formula  space group  case  experiment  theory  computed band gap [eV]
orthorhombic K$_4$SiGeP$_4$  #23  -  -  LDA  0.88
trigonal Mg$_2$MnHgTe$_4$  #156  on the lattice of Mg2CdHgTe4  -  HSE06  1.28
tetragonal HfTiMoCo  #99  on the lattice of HfTiMoPt  -  optB88-vdW  0.00
NbRuIrMo  Pmmm  -  -  HSEsol  0.00
rhombohedral RbBa$_2$O$_6$At  #148  -  -  PBEsol  1.33
cubic K$_2$TaBiO$_6$  #225  -  -  HSE06  2.34
trigonal Hf$_2$VS$_2$Se$_4$  #156  -  -  r2SCAN+D3(BJ)  0.00
rhombohedral COSe  #160  -  -  optPBE-vdW  3.83
In2AlGaSe4  P1  +0.8% biaxial strain in the (001) plane  -  sX-LDA  0.61
tetragonal Fe$_2$Rh$_6$AlGa$_3$  #107  -  -  PBEsol+DMFT  0.00
BaNi2Ge2  Fmmm  -  -  r2SCAN  0.00
rhombohedral CdZnSSe  #160  -3% uniaxial strain along [0001]  Cd0.5Zn0.5S0.5Se0.5 (wurtzite, P63mc): band gap 2.43 eV (film, 300 K, optical transmission)  PBE0  2.44